MS-PBEl predicts that RhIrSrO$_6$ (P312, #149) has a theoretical band gap of 0.00 eV.
DFT-PBEsol predicts that Na5LiTePo2 (Imm2) has a mean electronic relative permittivity of 5.059 and a long-wavelength refractive index (mean over directions) of 2.249.
DFT-r2SCAN predicts that Zn$_2$Cd$_2$S$_3$Te (P3m1, #156) has a lattice constant a of 4.073 Å, a lattice constant c of 13.66 Å, a density of 4.901 g/cm³ and a mean distance to the nearest neighbour of 2.458 Å.
OFR2 predicts that Pt3AuAl8 (Pm-3m) has a density of states within about 0.4 eV of the Fermi level of 0.371 states/eV per atom.
DFT-PBEsol predicts that Ag2ZnSnS4 (I-42m) (+1% biaxial strain in the (001) plane) has a lowest optical phonon at the zone centre (negative if imaginary) of 46.17 cm⁻¹.
DFT (LDA) predicts that Al$_7$CdLa$_2$ (P4mm, #99) (remark: doubtful: the average over energy may be far from the value at the Fermi level itself, and can even change the other way) has a density of states within about 0.2 eV of the Fermi level of 0.467 states/eV per atom.
PET-OMat-S (machine-learned potential) predicts that AgLaMgCa (P4mm, #99) has a bulk modulus of 33 GPa.
DFT-r2SCAN predicts that Pd$_2$Ta (Immm, #71) (biaxial ε$_∥$ = -2.25%, (100) plane) has a lowest optical phonon at the zone centre (negative if imaginary) of 122.2 cm⁻¹.
DFT-PBEsol predicts that rutile GeO2 (P42/mnm) (+4.5% shear strain between [001] and [100]) has a lowest optical phonon at the zone centre (negative if imaginary) of 146.2 cm⁻¹.
DFT-r2SCAN gives PbCdGeO$_4$ (Pmc2$_1$, #26) a longest distance from Ge to its first shell of neighbours of 2.018 Å.
PET-OMat-S (machine-learned potential) gives Zr4PdPtSi4 (C2/m) a transverse speed of sound in a polycrystal of 3.399 km/s and an elastic Debye temperature of 435.6 K.
DFT-PBEsol gives wurtzite BP (P63mc) (+1% uniaxial strain along [11-20]) a lowest optical phonon at the zone centre (negative if imaginary) of 208.6 cm⁻¹, a mean lattice thermal conductivity at 300 K of 408.2 W/(m K), a lattice thermal conductivity across the c axis at 300 K of 432.3 W/(m K), a lattice thermal conductivity along the c axis at 300 K of 360.1 W/(m K) and a mean lattice thermal conductivity at 300 K with a single isotope of each element of 443.4 W/(m K). Experimentally, unstrained BP (F-43m) has a thermal conductivity of 490 W/(m K) (295 K, time-domain thermoreflectance), a thermal conductivity of 350 W/(m K) (300 K) and a thermal conductivity of 540 W/(m K).
DFT-PBEsol predicts that Ag$_2$AuMg$_4$ (R$\bar{3}$m, #166) has a resistivity at 300 K of 6.2 μΩ cm.
MACE-MPA-0 (machine-learned potential) predicts that Cd2Y (Fd-3m) (remark: without LO-TO splitting) has a highest zone-center phonon of 143 cm-1.
PET-OMat-S (machine-learned potential) gives Ga$_4$InAs$_5$ (I$\bar{4}$m2, #119) a volume of 24.9 Å³/atom.
DFT-PBEsol predicts that AlFe$_4$VSi$_2$ (R$\bar{3}$m, #166) has a lowest optical phonon at the zone centre (negative if imaginary) of 196.0 cm⁻¹.